Task: estimate the r2SCAN meta-GGA result for molybdenum mononitride [P63/mmc, #194].
Answer: lattice parameter a 2.846 Å, c lattice constant 11.39 Å, ρ 9.142 g/cm3, average nearest-neighbor distance ⟨dNN⟩ 2.156 Å, d_min(Mo–first shell) 2.137 Å and longest Mo bond length in the first coordination shell 2.212 Å
Measurements on MoN (phase not stated) find a density of 9180 kg/m³.

Task: estimate the GGA-PBEsol result for WTiNb2O8 [Pm, #6] (-0.5% uniaxial strain parallel to [001]).
Answer: lattice parameter a 4.852 Å, cell parameter along the b axis 2.869 Å, c lattice constant 9.642 Å, ρ 6.751 g/cm3, average nearest-neighbor distance ⟨dNN⟩ 1.979 Å and d_min(W–first shell) 1.951 Å

Q: What does GGA-PBE give for NbMo2 [P-3m1, #164]?
A: The lattice parameter a is 4.519 Å, the c lattice constant is 2.793 Å, the ρ is 9.575 g/cm3, the average nearest-neighbor distance ⟨dNN⟩ is 2.765 Å, the d_min(Mo–first shell) is 2.760 Å and the longest Mo bond length in the first coordination shell is 2.793 Å.

Task: estimate the GGA-PBE result for ordered Ga0.5Al0.5N [Pmn21, #31] (+1.2% uniaxial strain parallel to [100]).
Answer: lattice parameter a 3.210 Å, cell parameter along the b axis 5.475 Å, c lattice constant 5.126 Å, ρ 4.598 g/cm3, average nearest-neighbor distance ⟨dNN⟩ 1.919 Å and d_min(Al–first shell) 1.897 Å

Q: What does GGA-PBEsol give for Cu2ZrP2 [P-3m1, #164] (-2.4% uniaxial strain parallel to [0001])?
A: The lattice parameter a is 3.797 Å, the c lattice constant is 5.938 Å, the ρ is 6.276 g/cm3, the average nearest-neighbor distance ⟨dNN⟩ is 2.349 Å, the d_min(Cu–first shell) is 2.271 Å and the longest Cu bond length in the first coordination shell is 2.338 Å.

Q: What does GGA-PBE give for WNb2C3 [P-3m1, #164] (+2% (0001) biaxial strain)?
A: The lattice parameter a is 3.208 Å, the c lattice constant is 7.581 Å, the ρ is 9.971 g/cm3, the average nearest-neighbor distance ⟨dNN⟩ is 2.232 Å, the d_min(W–first shell) is 2.212 Å and the longest W bond length in the first coordination shell is 2.212 Å.

Q: What does GGA-PBE give for defect chalcopyrite cadmium gallium telluride [I-4, #82]?
A: The lattice parameter a is 6.265 Å, the c lattice constant is 12.01 Å, the ρ is 5.372 g/cm3 and the average nearest-neighbor distance ⟨dNN⟩ is 2.701 Å.
Experimentally, it has a = 6.093, c = 11.81 Å (thiogallate) and a density of 5.77 g/cm³ (defect chalcopyrite).

Task: estimate the GGA-PBEsol result for ZrGeO4 [I41/a] (+0.75% uniaxial strain along [001]).
Answer: lattice parameter a 4.860 Å, c lattice constant 10.61 Å, ρ 6.036 g/cm3, average nearest-neighbor distance ⟨dNN⟩ 1.840 Å, d_min(O–first shell) 1.781 Å and longest O bond length in the first coordination shell 1.781 Å
When unstrained ZrGeO4 (scheelite type, I41/a) is measured, a = 4.87, c = 10.57 Å.

Task: estimate the GGA-PBE result for CoNiSi4 [R-3m, #166] (+1% (10-10) biaxial strain).
Answer: lattice parameter a 3.789 Å, c lattice constant 37.77 Å, ρ 4.835 g/cm3, average nearest-neighbor distance ⟨dNN⟩ 2.309 Å, d_min(Co–first shell) 2.281 Å and longest Co bond length in the first coordination shell 2.353 Å

Q: What does GGA-PBEsol give for B1 lanthanum monophosphide?
A: The lattice parameter a is 5.974 Å, the ρ is 5.293 g/cm3 and the average nearest-neighbor distance ⟨dNN⟩ is 2.987 Å.
Experiment gives it a = 6.01 Å (rock-salt) and a density of 5.22 g/cm³.

Q: What does PBE+D3(BJ) give for ordered Hf0.5Ti0.5I4 [P2, #3] (+1% uniaxial strain parallel to [010])?
A: The lattice parameter a is 6.884 Å, the cell parameter along the b axis is 8.322 Å, the c lattice constant is 7.036 Å, the ρ is 5.375 g/cm3, the average nearest-neighbor distance ⟨dNN⟩ is 2.712 Å and the d_min(I–first shell) is 2.583 Å.

Q: What does GGA-PBE give for sodium bismuth disulfide [P4/mmm, #123]?
A: The lattice parameter a is 4.103 Å, the c lattice constant is 5.566 Å, the ρ is 5.247 g/cm3, the average nearest-neighbor distance ⟨dNN⟩ is 2.783 Å and the smallest separation between any bismuth atom and another atom is 2.783 Å.

Q: What does PBE+D3(BJ) give for SnNCl [P3m1, #156]?
A: The lattice parameter a is 3.410 Å, the c lattice constant is 5.520 Å, the ρ is 5.023 g/cm3, the average nearest-neighbor distance ⟨dNN⟩ is 2.310 Å, the d_min(Cl–first shell) is 2.765 Å and the longest Cl bond length in the first coordination shell is 2.765 Å.

Task: estimate the GGA-PBEsol result for rocksalt lutetium monosulfide.
Answer: lattice parameter a 5.307 Å, ρ 9.198 g/cm3, average nearest-neighbor distance ⟨dNN⟩ 2.654 Å and smallest separation between any lutetium atom and another atom 2.654 Å
Measurements on LuS (Fm-3m) find a = 5.356 Å (diffraction).

Q: What does rev-vdW-DF2 give for BiCoO2S [Pmm2] (at 4.5 GPa)?
A: The lattice parameter a is 3.395 Å, the cell parameter along the b axis is 4.196 Å, the c lattice constant is 4.873 Å, the ρ is 7.940 g/cm3, the average nearest-neighbor distance ⟨dNN⟩ is 2.043 Å and the d_min(Bi–first shell) is 2.515 Å.

Task: estimate the PBE+U result for Cr2S2O9 [Fdd2].
Answer: lattice parameter a 7.114 Å, cell parameter along the b axis 28.26 Å and c lattice constant 7.075 Å

Q: What does PBE+D3(BJ) give for ordered TaW0.5Mo0.5Se4 [Pmm2, #25] (+2.4% (010) biaxial strain)?
A: The lattice parameter a is 3.432 Å, the cell parameter along the b axis is 12.50 Å, the c lattice constant is 5.954 Å, the ρ is 8.279 g/cm3, the average nearest-neighbor distance ⟨dNN⟩ is 2.567 Å and the d_min(Ta–first shell) is 2.587 Å.

Q: What does rev-vdW-DF2 give for Ge2Bi2STe4 [R3m, #160]?
A: The lattice parameter a is 4.209 Å, the c lattice constant is 53.00 Å, the ρ is 6.772 g/cm3 and the average nearest-neighbor distance ⟨dNN⟩ is 2.926 Å.

Task: estimate the GGA-PBEsol result for Cu3Zn2Al5 [Cm, #8] (+1.2% uniaxial strain parallel to [001]).
Answer: lattice parameter a 12.07 Å, cell parameter along the b axis 4.138 Å, c lattice constant 7.114 Å, ρ 5.208 g/cm3, average nearest-neighbor distance ⟨dNN⟩ 2.480 Å and d_min(Zn–first shell) 2.481 Å

Task: estimate the GGA-PBEsol result for NbMoCo4 [F-43m, #216] (+3% uniaxial strain parallel to [111]).
Answer: lattice parameter a 6.614 Å, ρ 9.755 g/cm3, average nearest-neighbor distance ⟨dNN⟩ 2.443 Å, d_min(Nb–first shell) 2.704 Å, longest Nb bond length in the first coordination shell 2.873 Å and strain averaged over the two transverse directions -0.769 %

Task: estimate the rev-vdW-DF2 result for lithium indate [P4/mmm, #123] (20 GPa).
Answer: lattice parameter a 3.646 Å, c lattice constant 2.797 Å, ρ 6.866 g/cm3, average nearest-neighbor distance ⟨dNN⟩ 1.942 Å, d_min(Li–first shell) 1.823 Å and longest Li bond length in the first coordination shell 1.823 Å

Task: estimate the GGA-PBEsol result for MnRuAs [P-62m].
Answer: lattice parameter a 6.440 Å, c lattice constant 3.570 Å, ρ 8.971 g/cm3, average nearest-neighbor distance ⟨dNN⟩ 2.489 Å, d_min(Ru–first shell) 2.428 Å and longest Ru bond length in the first coordination shell 2.436 Å
When MnRuAs (P-62m) is measured, a = 6.518, c = 3.619 Å.

Task: estimate the r2SCAN meta-GGA result for ordered Cd0.4Zn0.6S0.6Se0.4 [R3m, #160] (+3% uniaxial strain parallel to [0001]).
Answer: lattice parameter a 3.985 Å, c lattice constant 51.09 Å, ρ 4.787 g/cm3, average nearest-neighbor distance ⟨dNN⟩ 2.409 Å, d_min(Cd–first shell) 2.527 Å and longest Cd bond length in the first coordination shell 2.678 Å

Task: estimate the r2SCAN meta-GGA result for a sheet of Bi2InSbTe6.
Answer: lattice parameter a 4.348 Å, cell parameter along the b axis 7.536 Å, average nearest-neighbor distance ⟨dNN⟩ 3.005 Å and vertical distance between the top and bottom atoms 7.424 Å